orthorhombic MnTi$_{2}$SbO$_{8}$ (Cmmm) by r2SCAN+U → maximum spin moment within an atomic sphere 3.36 μB
monoclinic NpSe$_{3}$ (P2$_{1}$/m) by r2SCAN+rVV10 → maximum spin moment within an atomic sphere 3.07 μB
SrWF5 (C2/c) by r2SCAN+U → maximum spin moment within an atomic sphere 1.46 μB, avg. spin splitting (VBM − 1 eV to VBM) 0.009 eV, average spin splitting in the lowest 1 eV of unoccupied states 0.006 eV, energy difference E$_{non}$-AM − E$_{AM}$ between the most stable non-altermagnetic and altermagnetic orders 0.0 meV per magnetic atom
tetragonal CoIn$_{5}$ (I4/mcm) by DFT (r2SCAN) → maximum spin moment within an atomic sphere 1.07 μB
BiCr2SbO8 (Cmmm) by r2SCAN+U → maximum spin moment within an atomic sphere 2.42 μB
orthorhombic MnAsSe (Pmn2$_{1}$) by DFT (r2SCAN) → maximum spin moment within an atomic sphere 3.86 μB, energy difference E$_{non}$-AM − E$_{AM}$ between the most stable non-altermagnetic and altermagnetic orders -157 meV per magnetic atom
monoclinic KV$_{10}$S$_{16}$ (P2/c) by DFT (r2SCAN) → maximum spin moment within an atomic sphere 1.63 μB, energy difference E$_{non}$-AM − E$_{AM}$ between the most stable non-altermagnetic and altermagnetic orders -6.2 meV per magnetic atom
trigonal HfNbMn$_{4}$ (P-3m1) by DFT (r2SCAN) → maximum spin moment within an atomic sphere 3.07 μB
monoclinic Tl$_{4}$U$_{3}$PuO$_{12}$ (C2/m) by r2SCAN+U → maximum spin moment within an atomic sphere 3.58 μB
tetragonal FePt$_{9}$Al$_{2}$ (P4/mmm) by DFT (r2SCAN) → maximum spin moment within an atomic sphere 3.62 μB
monoclinic MnAu$_{4}$Zn (C2/m) by DFT (r2SCAN) → maximum spin moment within an atomic sphere 4.15 μB
orthorhombic CoNi$_{5}$Al$_{6}$ (Cmmm) by DFT (r2SCAN) → maximum spin moment within an atomic sphere 1.19 μB
trigonal gadolinium dioxymonocyanamide (Gd$_{2}$O$_{2}$(CN$_{2}$)) (P-3m1) by DFT (r2SCAN) → maximum spin moment within an atomic sphere 6.85 μB
Cs3Y2PaS6 (C2/m) by r2SCAN+rVV10 → maximum spin moment within an atomic sphere 0.99 μB
rhombohedral CaLa$_{3}$ (R-3m) by DFT (r2SCAN) → maximum spin moment within an atomic sphere 0.16 μB
La7RuCl12 (R-3) by r2SCAN+rVV10 → maximum spin moment within an atomic sphere 0.24 μB
Mn2Ir5GaB2 (P4/mbm) by DFT (r2SCAN) → maximum spin moment within an atomic sphere 4.04 μB, energy difference E$_{non}$-AM − E$_{AM}$ between the most stable non-altermagnetic and altermagnetic orders -63 meV per magnetic atom
triclinic Mg$_{3}$Ti$_{2}$VN$_{6}$ (P-1) by DFT (r2SCAN) → maximum spin moment within an atomic sphere 0.70 μB
Tl2OsCl6 (I4/mmm) by r2SCAN+rVV10 → maximum spin moment within an atomic sphere 1.14 μB
tetragonal TaCrPd$_{6}$ (P4/mmm) by DFT (r2SCAN) → maximum spin moment within an atomic sphere 3.55 μB
Bi2MnS4 (Fd-3m) by r2SCAN+rVV10 → maximum spin moment within an atomic sphere 4.18 μB
orthorhombic Ti$_{3}$Mn$_{4}$P$_{4}$ (Immm) by DFT (r2SCAN) → maximum spin moment within an atomic sphere 2.35 μB, avg. spin splitting (VBM − 1 eV to VBM) 0.081 eV, average spin splitting in the lowest 1 eV of unoccupied states 0.082 eV, maximum spin polarisation of the current 9 %, energy difference E$_{non}$-AM − E$_{AM}$ between the most stable non-altermagnetic and altermagnetic orders 26 meV per magnetic atom
monoclinic Cs$_{2}$CoAt$_{4}$ (P2$_{1}$/m) by r2SCAN+rVV10 → maximum spin moment within an atomic sphere 2.43 μB
orthorhombic Co$_{3}$PdGa$_{4}$ (Pmmm) by DFT (r2SCAN) → maximum spin moment within an atomic sphere 1.14 μB
tetragonal Ti$_{2}$CrAl (P4/mmm) by DFT (r2SCAN) → maximum spin moment within an atomic sphere 1.10 μB
rhombohedral TlVF$_{2}$ (R-3m) by r2SCAN+U+rVV10 → maximum spin moment within an atomic sphere 2.28 μB
VPd3Pt (Cmcm) by DFT (r2SCAN) → maximum spin moment within an atomic sphere 1.54 μB
monoclinic MnPt$_{2}$Cu$_{6}$ (C2/m) by DFT (r2SCAN) → maximum spin moment within an atomic sphere 3.89 μB
triclinic RbCuHF$_{6}$ (P1) by DFT (r2SCAN) → maximum spin moment within an atomic sphere 0.50 μB
orthorhombic CrPd$_{2}$ (Pnma) by DFT (r2SCAN) → maximum spin moment within an atomic sphere 3.37 μB, energy difference E$_{non}$-AM − E$_{AM}$ between the most stable non-altermagnetic and altermagnetic orders -113 meV per magnetic atom
tetragonal CeIrGe$_{3}$ (I4mm) by DFT (r2SCAN) → maximum spin moment within an atomic sphere 0.97 μB; vs measured: ordered moment 0.62 μB (for Ce, 1.5 K, powder neutron diffraction)
rhombohedral TlOsF$_{6}$ (R-3m) by DFT (r2SCAN) → maximum spin moment within an atomic sphere 1.41 μB